First-principles data

Crystal  Symmetry  System  lab value  Functional  Remark  Result
wurtzite GaAs  -  under biaxial strain of +1.2% in the (0001) plane  GaAs (P63mc): highest zone-centre phonon 267 cm⁻¹ (nanostructure, Raman scattering at room temperature)  PET-OMat-S+D3(BJ) (machine-learned potential)  without LO-TO splitting  highest-frequency Γ mode without LO–TO splitting 257 cm⁻¹
rhombohedral Co3TeO6  R3  -  -  PET-OMat-S (machine-learned potential)  not the ground state  K_0 146 GPa
trigonal MoTiN2  P-3m1  under biaxial strain of +1% in the (0001) plane  -  AM05  doubtful  N(E) within ~0.2 eV of E_F 0.310 states/eV per atom
trigonal Al2MgCGe  P3m1  -  -  r2SCAN  -  mean atomic volume 15.3 Å^3/atom